DFT results

Formula & Space group & System & Theory & Remark & Computed energy gap [eV] & measured \\
\hline
Ba$_{3}$VN$_{3}$ & Cmcm & - & PBEsol & doubtful: the gap is so narrow that the bands may be crossed or inverted & 0.04 & - \\
AgTaI$_{6}$ & C2/m & - & HSE06+D3 & - & 0.94 & - \\
InSH & Pm & -1% strain applied along the [001] axis & r2SCAN+D4 & - & 2.20 & - \\
β-WP$_{2}$ & - & - & rSCAN & - & 0.00 & band gap 0 eV (a metal, no gap) \\
AgFe$_{2}$GaTe$_{4}$ & Aem2 & - & HSE06 & not the ground state; doubtful & 0.54 & - \\
Pb2MnNSb & P4/mmm & - & HSE06 & not the ground state & 0.00 & - \\
Co$_{4}$Si & I4/m & ↑↑↓ spin order & BEEF-vdW & - & 0.00 & - \\
SrBaO4 & C2 & on the lattice of SrCaO4 & r2SCAN & - & 3.61 & - \\
VRuCoNi & Pmmm & - & PBEsol & - & 0.00 & - \\
PbGeTe$_{6}$ & P4/mmm & (110) in-plane biaxial strain of +2.4% & PBEsol & - & 0.00 & - \\
CuAgAl$_{2}$Te$_{4}$ & C2 & - & sX-LDA & - & 1.87 & - \\
CuAlS2 & P42/m & - & HLE17 & - & 4.00 & CuAlS2 (chalcopyrite, I-42d): band gap 3.5 eV \\